| compound | space group | expt. | method | V/N [A^3/atom] |
|---|---|---|---|---|
| C22H30N12O8Zn | P-1 | - | r²SCAN+rVV10 | 8.8 |
| Hf4GeSi | I422 | - | r2SCAN meta-GGA | 18.9 |
| NpLiNaBr6 | P-31c | - | r²SCAN+U | 31.1 |
| CaSeO3 | P21 | - | r2SCAN meta-GGA | 16.8 |
| Sn4In2NiSc2 | Cmmm | - | r2SCAN meta-GGA | 22.2 |
| Tl2BrCl | P4/mmm | - | r²SCAN+rVV10 | 34.2 |
| Mo2GaAgO8 | P-3m1 | - | r2SCAN meta-GGA | 14.6 |
| Cd2SO6H2 | P21/c | - | r2SCAN meta-GGA | 11.9 |
| Zn3NiHf4 | P4/mmm | - | r2SCAN meta-GGA | 17.2 |
| MgHfCoRh | F-43m | - | r2SCAN meta-GGA | 15.3 |
| Ba3AgTl2 | Cmmm | - | r2SCAN meta-GGA | 36.9 |
| YK3Te2O9 | P63/mmc | - | r2SCAN meta-GGA | 14.9 |
| Ba2SiN2 | Cmce | - | r2SCAN meta-GGA | 21.8 |
| SnPdMg | P-62m | - | r2SCAN meta-GGA | 18.9 |
| Ba3Ag2Si4 | C2/m | - | r2SCAN meta-GGA | 27.2 |
| Na3Ba2PaS6 | C2/m | - | r²SCAN+rVV10 | 26.6 |
| ZrCu2Rb2Se4 | C2/m | - | r²SCAN+rVV10 | 24.1 |
| PtMnO4 | I41md | - | r²SCAN+U | 10.1 |
| VNbMg2O6 | R3 | - | r²SCAN+U | 10.6 |
| C2H5N9Te | P21/c | volume 12.41 Å³/atom (200 K, diffraction) | r²SCAN+rVV10 | 11.9 |
| Al4Ag6Ba | P-6m2 | - | r2SCAN meta-GGA | 19.7 |
| Au3NiAs8 | R-3 | - | r2SCAN meta-GGA | 19.1 |
| Cu3Rb4Br10 | I4/mmm | - | r²SCAN+U+rVV10 | 28.4 |
| AlHf2C | R-3m | - | r2SCAN meta-GGA | 16.5 |
| Ir3Fe5 | Cmmm | - | r2SCAN meta-GGA | 13.2 |
| Ir2ZrAl | I4/mmm | - | r2SCAN meta-GGA | 15.8 |
| GaV4C2As | P-6m2 | - | r2SCAN meta-GGA | 11.8 |
| Ta4W3Pd | Pmmm | - | r2SCAN meta-GGA | 16.7 |
| SnGe4Se5 | C2/m | - | r2SCAN meta-GGA | 23.3 |
| C15H17O4P | P21 | - | r²SCAN+rVV10 | 9.2 |
| CuPt4Pd3 | C2/m | - | r2SCAN meta-GGA | 14.7 |
| PuRh2Tl2O6 | C2/m | - | r2SCAN meta-GGA | 15.7 |